Simulation summary

DFT (r2SCAN) gives potassium zirconate (C2/m, monoclinic) a shear modulus of elasticity of 45 GPa and a Young's modulus of 115 GPa.
r2SCAN+rVV10 predicts that TaCo8Se18 (R-3m, rhombohedral) has a formation energy from the elements of -0.37 eV/atom.
TDDFT on the F centre (PBE0, in an embedded cluster) gives Cs2MgCl4 (I4/mmm) a TDDFT ⟨E_abs⟩ of the F center of 2.52 eV, a TDDFT transition energy of the lowest F-center sub-band of 2.23 eV and a F-band splitting from TDDFT of 0.44 eV.
hybrid DFT (HSE06) predicts that TiBeZnSr4BaN6 (P4/nmm, tetragonal) has a calculated E_g of 1.58 eV.
r2SCAN+rVV10 predicts that Th2CaN3F (R-3m, rhombohedral) has a net magnetization of 0.00 μB per atom.
DFT (r2SCAN) gives Ti5C4O2 (C2/m, monoclinic) a bulk elastic modulus of 226 GPa.
DFT (r2SCAN) predicts that Hf2Ti3N4 (P-3m1) has an equilibrium crystal shape (ECS) elongation of 1.07, a flatness of the minimum-surface-energy crystal shape of 1, a relative area of the most exposed facet family in the Wulff construction of 92 %, an average surface energy of the equilibrium crystal shape of 1.69 J m-2, an E_f of a 5 nm nanoparticle of -1.555 eV/atom and a sphericity of the equilibrium crystal shape of 0.82.
hybrid DFT (HSE06) predicts that Na2MoO4 (Fd-3m) has a calculated E_g of 5.98 eV. Experiment gives it an optical gap of 4.57 eV (absorption edge from [F(R)hv]^2 plot, UV-Vis diffuse reflectance).
DFT (r2SCAN) gives TlTi2TaS6 (P-31m) a formation energy from the elements of -1.32 eV/atom.
DFT (r2SCAN) predicts that the (100) surface of ErScS3 (Pnma) has a γ_surf of 0.88 J m-2.
r2SCAN+U gives NiSbAsO4 (Pbam, orthorhombic) a net magnetization of 0.00 μB per atom.
r2SCAN+D4 gives BiRh2Te3 (P-3m1) a bulk elastic modulus of 60 GPa.
RPBE gives ordered Ta0.5Nb0.5MoB2 (Pm, monoclinic) a RPBE ΔE_ads(*N) of -1.36 eV.
DFT (r2SCAN) predicts that Sr5As3O12Cl (P63/m, hexagonal) has a cell volume per atom of 15.7 Å3/atom. As measured, it has a volume of 15.61 Å³/atom (298 K, diffraction).
DFT (r2SCAN) gives Hf4NbC4N (I4/m) a density ρ of 11.97 g/cm^3, an energy relative to the most stable decomposition products of 41 meV/atom, an energy of cohesion of 7.88 eV/atom and an electronic density of states at the Fermi level N(E_F) of 0.25 per eV per atom.
DFT (r2SCAN) predicts that Zn2TeS (I-42d) has a net magnetization of 0.00 μB per atom.